First-principles data

Q: What does r2SCAN+rVV10 give for RuCu4Au4 (space group I4/mmm) (on the lattice of RuCu4Ni4)?
A: The density of states within about 0.2 eV of the Fermi level is 0.631 states/eV per atom.

Task: estimate the LDA (VWN) result for GaBiS₄ (space group Cmmm, no. 65).
Answer: density of states within about 0.2 eV of the Fermi level 0.714 states/eV per atom

Q: What does LDA give for Mn3Ge (space group P63/mmc) (at 16 GPa)?
A: The density of states within about 0.2 eV of the Fermi level is 1.507 states/eV per atom, the spin polarisation near the Fermi level is 45.99 % and the largest spin moment on one atom is 1.012 μB.
Experimentally, Mn3Ge (P63/mmc) has an ordered moment of 2.5 μB (for Mn, roughly, at 100 K, by neutron diffraction, on a powder).

Q: What does WC give for Hf₃Ga₂ (space group P4/mbm, no. 127) (+1% biaxial strain in the (001) plane)?
A: The density of states within about 0.2 eV of the Fermi level is 1.047 states/eV per atom.